Simulation summary

With HSE06@PBE, we obtain for the (100) face of orthorhombic As₂Ga₂InP (Imm2, #44) (4.0 Å film) an EA of 3.47 eV. Calculations on Ti2AgCu (P4mm) with PBEsol yield an electronic DOS in a window of about ±0.2 eV centered on the Fermi energy of 0.579 states/eV per atom, a Fermi-surface average of vF of 3.850 10⁵ m/s, a VRH shear modulus G of 61.74 GPa, a polycrystalline Young's modulus (Hill) of 161.4 GPa, an elastic tensor component C11 of 188.0 GPa and an elastic tensor component C12 of 112.6 GPa. Calculations on neutral antisite Ge on the Se sublattice (next to 3 Ge and 3 Se) in rhombohedral GeSb₂Se₄ (R-3m, #166) (28-atom cell) with r2SCAN yield an electronic DOS in a window of about ±0.4 eV centered on the Fermi energy of 0.335 states/eV per atom. Calculations on Ga substituting for Cu in NiCu2 (Fm-3m) (1 in 16) with PBE (remark: doubtful) yield a net magnetic moment of the simulation cell (spin only) of 0.363 μB and a maximum site-projected spin moment of 0.036 μB. Calculations on alpha-ClCs with r2SCAN yield a volume per atom of 35.5 Å3/atom. Experimentally, it has a volume of 35.04 Å³/atom (diffraction). Calculations on a neutral vacant O site (6-fold site) in rhombohedral Al₂LaO₆Y (R32, #155) (40-atom cell, from the pure elements) with PBE yield a defect formation energy of 6.07 eV. Calculations on trigonal STeZn₂ (P3m1, #156) with HSE06 yield a theoretical bandgap energy of 1.30 eV. In the lab, ZnS0.5Te0.5 (alloy) shows a band gap of 2.36 eV. Calculations on the (100) surface of WMoC2 (Imm2) (4.4 Å film) with PBE yield an electronic DOS in a window of about ±0.2 eV centered on the Fermi energy of 0.690 states/eV per atom. Calculations on tetragonal Al₂GaN₇Sc₄ (I4mm, #107) with PBE yield an a-axis lattice constant of 3.129 angstrom and a c-axis lattice parameter of 30.18 angstrom. Calculations on the (010) face of monoclinic GeS₂Sn (Cm, #8) (5.9 Å film) with GLLB-SC yield a theoretical bandgap energy of 0.82 eV. With r2SCAN, we obtain for the (111) surface of MoCo3 (Pm-3m) (6.1 Å film) (remark: doubtful) a net magnetic moment μ of 0.53 μB per atom. With PBE, we obtain for the (010) face of monoclinic GeN₄SiSn (P2₁/m, #11) (7.9 Å film) a VBM depth below vacuum of 5.69 eV.